DFT results

PBE gives CaLu2CrO6 [R-3] (on the lattice of CaLa2CrO6) a net moment of 0.20 μB per atom. r²SCAN predicts that Ag2Co2AlGaO6 [Pmm2] (remark: not the ground state) has a net moment of 0.50 μB per atom. PBE+U predicts that Na6Co2O5 [P4_2/mnm] has a net moment of 0.00 μB per atom. PBE predicts that PtFe [Pm-3m] (remark: not the ground state) has a net moment of 1.73 μB per atom. When PtFe (P4/mmm) is measured, the saturation moment per atom is 1.7 μB (magnetization). HSE06 gives NaTiSSe [Pmm2] a net moment of 0.25 μB per atom. r²SCAN gives Co3NiFe4 [Im-3m] a net moment of 2.29 μB per atom. PBE+U predicts that MnZn2O3 [Immm] has a net moment of 0.00 μB per atom. PBEsol0 predicts that CrBr2 (chromous bromide) [C2/m] (pressure: 6 GPa) (remark: not the ground state) has a net moment of 1.33 μB per atom. LDA gives VMoS2Se2 [P-6m2] a net moment of 0.07 μB per atom. optB88-vdW gives Fe3Co3Mn2 [Pmmm] (in the Fe3Co3Pt2 lattice) a net moment of 2.21 μB per atom. PBE gives Sc9V4Fe [P63/mmc] a net moment of 0.01 μB per atom. PBEsol predicts that V6AlSb [Pm-3] (on the lattice of V6AlAs) has a net moment of 0.00 μB per atom. LAK gives L10 PtMn (pressure: 10 GPa, input structure: P4/mmm) a net moment of 2.24 μB per atom. PBE gives PbFe2HfO6 [R3] a net moment of 0.00 μB per atom. r²SCAN gives Cu2SnGeO6 [R3] a net moment of 0.20 μB per atom. LDA (VWN) gives FeCoPdNi [Pmmm] a net moment of 1.37 μB per atom. As measured, Fe0.25Co0.25Ni0.25Pd0.25 (alloy, Fm-3m) has a saturation moment per atom of 1.458 μB (50 K, isothermal magnetization curve).